orthorhombic CuGeO3 [Pmma] (+4.5% shear strain between [001] and [100]) was studied in HSE06+D3(BJ), where its calculated energy band gap equals 3.34 eV. Experimentally, unstrained CuGeO3 (Pmma) has an optical gap of 3.5 eV (roughly, at an unstated temperature, from the absorption edge). Within hybrid DFT (HSE06), Cu5AgNi2 [C2/m, #12] (under biaxial strain of -2% in the (010) plane) is found to have a calculated energy band gap of 0.00 eV. Within DFT (PBEsol), Co2Nb [P63/mmc, #194] (under biaxial strain of -0.8% in the (0001) plane) (remark: doubtful) is found to have a magnetic moment of 0.14 Bohr magnetons per atom. Cu3BaO4 [Cmmm, #65] (+2.25% [001] uniaxial strain, lateral dimensions fixed) was studied in DFT (LDA), where its electronic DOS in a window of about ±0.2 eV centered on the Fermi energy equals 0.382 states/eV per atom. Within DFT (PBEsol), AgKRbP [P21/m, #11] is found to have a calculated direct band gap of 1.136 eV. GaKSe2 [I-42d, #122] (lattice fixed to that of KInSe2) was studied in DFT (LDA) (remark: doubtful: it relaxed to a cell whose proportions differ from the given one's by over 8%), where its electron band mass equals 0.25 m0. Within LAK, GaAl3N4 [R3m] is found to have a calculated energy band gap of 3.95 eV. Experiment gives Al0.75Ga0.25N (alloy, wurtzite, P63mc) a band gap of 5.25 eV (film, 300 K, deep-UV photoluminescence). SnAg3Pt4 [I4/mmm, #139] (under biaxial strain of +1.2% in the (110) plane) was studied in DFT (r2SCAN), where its volume equals 16.7 Å^3/atom. Within DFT (r2SCAN), Be4CdS3Te2 [Imm2, #44] is found to have a calculated energy band gap of 1.27 eV. Sn2NiLa [Cmcm, #63] (under biaxial strain of -0.8% in the (001) plane) was studied in DFT (r2SCAN), where its lattice parameter a equals 4.494 Å, its lattice parameter b equals 18.15 Å, its lattice parameter c equals 4.576 Å, its density equals 7.740 g cm⁻³, its mean nearest-neighbour distance equals 2.723 Å and its shortest center-to-vertex distance in the Ni coordination polyhedron equals 2.470 Å. In4BP5 [I-4m2] was studied in B3LYP, where its calculated energy band gap equals 1.39 eV. C6H10Cl4N4Ni [P-1, #2] (lattice fixed to that of C6H10Cl4N4Pt) was studied in RS-DDH, where its calculated direct band gap equals 5.563 eV. Cu7Ag2 [P-31m, #162] was studied in BLYP (remark: doubtful: it includes the strain energy of another functional's geometry), where its heat of formation equals 0.14 eV atom⁻¹. Within PET-OMat-S (machine-learned potential), Fe2PtCu8 [C2/m] is found to have a lowest zone-centre optic mode frequency (negative when imaginary) of 99.66 cm-1. Within SevenNet-0 (machine-learned potential), Y2PrMg5 [I4/mmm, #139] is found to have a Voigt–Reuss–Hill shear modulus of 15.77 GPa, an E_VRH of 41.93 GPa, a C11 of 66.53 GPa, a C12 of 23.05 GPa, a C13 of 34.19 GPa and a C33 of 52.00 GPa. AlGaSe3 [Cmc21, #36] was studied in LMBJ, where its directional harmonic mean hole mass ⟨1/mh*⟩⁻¹ equals 0.781 m0. Co2Ru3Mn [Amm2, #38] was studied in DFT (r2SCAN), where its volume equals 12.0 Å^3/atom. Hg2PdK2Cl8 [C2/m, #12] (under biaxial strain of -1.5% in the (100) plane) was studied in hybrid DFT (HSE06), where its lattice parameter a equals 11.43 Å, its lattice parameter b equals 6.809 Å, its lattice parameter c equals 9.975 Å, its density equals 3.885 g cm⁻³, its mean nearest-neighbour distance equals 2.465 Å and its shortest center-to-vertex distance in the K coordination polyhedron equals 3.284 Å. NiPt6Co [P4/mmm, #123] was studied in PET-OMat-S (machine-learned potential), where its K0 equals 219 GPa. ordered Ta0.5Nb0.5I3Br [C2, #5] (+1.5% [010] uniaxial strain, lateral dimensions fixed) was studied in r2SCAN+D3(BJ), where its energy relative to the unstrained structure equals 1.669 meV/atom and its uniaxial stress (tension positive) equals 1.004 GPa. PtLi2Sr [Cmcm, #63] was studied in hybrid DFT (HSE06) (remark: without LO-TO splitting), where its highest phonon wavenumber at q = 0 (without LO–TO splitting) equals 380 cm-1. Pd5Co [P-6m2, #187] was studied in DFT (PBEsol), where its calculated energy band gap equals 0.00 eV. Within rVV10, C4H12F4O2Se2Sn2 [P-1, #2] (under 1.5 GPa) (remark: without LO-TO splitting) is found to have a highest phonon wavenumber at q = 0 (without LO–TO splitting) of 3101 cm-1. TlScF6 [R-3, #148] was studied in optB88-vdW, where its calculated direct band gap equals 4.024 eV.